{"formula": "cubic Ag2O", "sg": "Pn-3m", "measured": "highest zone-centre phonon 540 cm⁻¹ (powder, 300 K, far-infrared absorption)", "xc": "BLYP", "remark": "without LO-TO splitting", "highest optical phonon frequency at Γ [cm-1]": 482}
{"formula": "Na2Cd3Te4", "sg": "P-43m", "xc": "PET-OMAD-S (machine-learned potential)", "remark": "without LO-TO splitting", "highest optical phonon frequency at Γ [cm-1]": 227}
{"formula": "hexagonal diamond elemental tin", "case": "(11-20) biaxial strain, ε = -1%", "measured": "unstrained Sn (β-Sn, I41/amd): highest zone-centre phonon 132.5 cm⁻¹ (Γ5 mode, neutron scattering)", "xc": "GFN1-xTB (tight binding)", "remark": "without LO-TO splitting", "highest optical phonon frequency at Γ [cm-1]": 226}
{"formula": "Ca2ZnO2Cl2", "sg": "I4/mmm", "case": "at 15 GPa", "xc": "PET-OMAD-S (machine-learned potential)", "remark": "without LO-TO splitting", "highest optical phonon frequency at Γ [cm-1]": 733}
{"formula": "zinc silicon nitride", "sg": "R3m, rhombohedral", "xc": "PBE+D3(BJ)", "remark": "without LO-TO splitting", "highest optical phonon frequency at Γ [cm-1]": 1006}
{"formula": "GeBi₃SbS₇", "sg": "P3m1, trigonal", "xc": "LDA", "remark": "without LO-TO splitting", "highest optical phonon frequency at Γ [cm-1]": 275}
{"formula": "beta-gallium monoselenide", "case": "(0001) biaxial strain, ε = +2.4%", "measured": "unstrained GaSe (hexagonal layered (beta), P63/mmc): highest zone-centre phonon 306.4 cm⁻¹ (single crystal, Raman scattering)", "xc": "PET-MAD-S 1.6+D3(BJ) (machine-learned potential)", "remark": "without LO-TO splitting", "highest optical phonon frequency at Γ [cm-1]": 295}
{"formula": "Ca₅Bi₃", "sg": "P6₃/mcm, hexagonal", "xc": "PET-OMAD-S (machine-learned potential)", "remark": "without LO-TO splitting", "highest optical phonon frequency at Γ [cm-1]": 230}
{"formula": "gallium mononitride", "sg": "R-3m, rhombohedral", "measured": "GaN (F-43m): highest zone-centre phonon 552 cm⁻¹", "xc": "GFN1-xTB (tight binding)", "remark": "without LO-TO splitting", "highest optical phonon frequency at Γ [cm-1]": 759}
{"formula": "Al6PAs2Sb3", "sg": "P3m1", "xc": "r²SCAN", "remark": "without LO-TO splitting", "highest optical phonon frequency at Γ [cm-1]": 431}
{"formula": "SrBi2O6", "sg": "P-31m", "case": "+3% uniaxial strain along [0001], other dimensions held", "xc": "BLYP", "remark": "without LO-TO splitting", "highest optical phonon frequency at Γ [cm-1]": 488}
{"formula": "Cd₃Y₂Pb₃", "sg": "P-6m2, hexagonal", "xc": "PET-OMat-S (machine-learned potential)", "remark": "without LO-TO splitting", "highest optical phonon frequency at Γ [cm-1]": 155}
{"formula": "indium(II) sulfide", "case": "two-dimensional crystal", "xc": "WC", "remark": "without LO-TO splitting", "highest optical phonon frequency at Γ [cm-1]": 296}
{"formula": "β-quartz germanium oxide", "sg": "P6₂22, hexagonal", "measured": "GeO2 (rutile, P42/mnm): highest zone-centre phonon 870 cm⁻¹ (B2g Raman)", "xc": "MACE-MPA-0 (machine-learned potential)", "remark": "without LO-TO splitting", "highest optical phonon frequency at Γ [cm-1]": 933}
{"formula": "ordered Sc₀.₂₅In₀.₅Ga₀.₂₅N", "sg": "P3m1, trigonal", "case": "pressure: 5 GPa", "xc": "GGA-PBE", "remark": "without LO-TO splitting", "highest optical phonon frequency at Γ [cm-1]": 674}
{"formula": "C", "case": "sheet, -0.5% uniaxial strain in its plane, at right angles to a shortest lattice vector", "xc": "AIREBO (force field)", "remark": "without LO-TO splitting", "highest optical phonon frequency at Γ [cm-1]": 1805}